Calculated properties

## CaCdO2 in R-3m
r2SCANh results
calculated bandgap: 3.26 eV
expt.: Cd0.5Ca0.5O (alloy, Fm-3m): optical gap = 2.83 eV

## CoTa2 in Fd-3m
DFT-r2SCAN results
remark: the magnetic order is undecided
largest atomic magnetic moment: 1.31 μ_B
saturation magnetic polarisation J_s: 0.42 T
magnitude of the spin polarisation of the Fermi-level density of states: 2 %

## PtNi4Hf in F-43m
DFT-r2SCAN results
magnetic moment: 0.21 Bohr magnetons per atom

## Ga4V2Er in I4/mmm
DFT-PBE results
D_calc: 7.97 g cm⁻³
E_hull (compound itself excluded from the hull): -20 meV per atom
DOS(E_F): 0.53 per eV per atom